Simulation summary

We ran DFT-PBE on Zr₂GeSiO₈ [I-4] and found that its average volume per atom is 10.4 Å3/atom. We ran DFT-r2SCAN on ordered ZnS₀.₈Te₀.₂ [I-4m2] and found that its harmonic mean of the directional hole effective masses is 0.468 m₀. When K₃MoBr₆ [Fm-3m] (same cell size and shape as K₃MoCl₆) is calculated with DFT-PBEsol, the largest local spin magnetic moment μ_spin is 2.232 Bohr magnetons. When MoNbSe₄ [P-6m2] ((0001) in-plane biaxial strain of +1.6%, no out-of-plane cell relaxation) is calculated with GFN1-xTB (tight binding), the DOS within ~0.2 eV of E_F is 0.830 states/eV per atom, the strain-induced change in total energy is 4.396 meV atom⁻¹ and the mean in-plane stress (negative in compression) is 2.133 GPa. We ran Stillinger-Weber (force field) on ordered Hg₀.₅Zn₀.₅S [P6₃mc] and found that its average volume per atom is 22.3 Å3/atom. We ran DFT-PBEsol on zincite (zinc monoxide) and found that its theoretical minimum direct energy gap is 0.645 eV. In experiments on it, the band gap is 3.3 eV (298 K). When Li₂CdSiS₄ [I-4] (ε_[001] = -1%, uniaxial) is calculated with DFT-PBE (remark: without LO-TO splitting), the highest-frequency Γ mode without LO–TO splitting is 490 cm^-1. We ran HSE06@PBE on CsLaSn₂O₆ [I-42m] and found that its theoretical minimum direct energy gap is 2.512 eV. We ran DFT-PBE on Ti₃PtSi₄ [P2₁/m] (ε_[100] = -1.2%, uniaxial) and found that its DOS within ~0.4 eV of E_F is 0.519 states/eV per atom, its strain-induced change in total energy is 0.524 meV atom⁻¹ and its axial stress under uniaxial loading (tensile positive) is -0.968 GPa. When Ti₂CN [Pmmn] (ε_[010] = -0.8%, uniaxial) is calculated with PET-OMat-S (machine-learned potential), the strain-induced change in total energy is 0.919 meV atom⁻¹ and the axial stress under uniaxial loading (tensile positive) is -3.817 GPa. We ran PBEsol+D3(BJ) on baria [P4/nmm] (same cell size and shape as PbO) (remark: doubtful) and found that its harmonic mean of the directional hole effective masses is 1.467 m₀. When wurtzite GaP [P63mc] is calculated with DFT-r2SCAN, the elastic tensor component C13 is 38.83 GPa, the elastic tensor component C33 is 198.7 GPa, the elastic tensor component C44 is 45.34 GPa, the VRH Poisson's ratio is 0.245, the empirical Vickers hardness estimate is 8.353 GPa and the isotropic aggregate V_P is 6.349 km/s. In the lab, GaP (F-43m) shows a Poisson's ratio of 0.244 (isotropic average of measured elastic constants) and a longitudinal speed of sound of 6.32 km/s (298 K). In the lab, GaP (zincblende, F-43m) shows a hardness of 940 kgf/mm². When Pb2TiHfO6 [P4/mmm] (at 2 GPa) is calculated with DFT-r2SCAN, the harmonic mean of the directional hole effective masses is 0.460 m₀. We ran RPBE on B2 YZn and found that its orientationally averaged unscreened plasma frequency is 4.121 eV and its mean ρ_0 × λ over crystal directions is 11.82 10⁻¹⁶ Ω m². When Ag₄NiF₇ [F-43m] is calculated with PBE+U, the lattice parameter a is 9.575 Å. We ran DFT-PBE on TaSi₅C₆ [P3m1] and found that its lattice parameter a is 3.139 Å, its cell length c is 15.73 Å, its density ρ is 4.867 g/cm3, its mean nearest-neighbour (NN) spacing is 1.920 Å, its minimum first-shell coordination distance d_min of Si is 1.898 Å and its first-shell Si bond distance (max.) is 1.932 Å.